Ba2MgS2Br2 (I4/mmm)
functional: PBEsol
average volume per atom: 28 Å³ per atom

C$_{18}$H$_4$F$_4$N$_4$S$_4$ (P-1, triclinic)
functional: rVV10
average volume per atom: 12 Å³ per atom
observed: volume = 12.15 Å³/atom (93 K, diffraction)

Zn$_3$P$_2$O$_8$ (P-1, triclinic), uniaxial strain ε = -2.25% along [010]
functional: HSE06
average volume per atom: 11 Å³ per atom
observed: unstrained Zn3P2O8 (C2/c): volume = 12.80 Å³/atom (diffraction)

L12 Fe$_3$Ge
functional: PBEsol
average volume per atom: 12 Å³ per atom
observed: Fe3Ge (P63/mmc): volume = 12.21 Å³/atom (diffraction)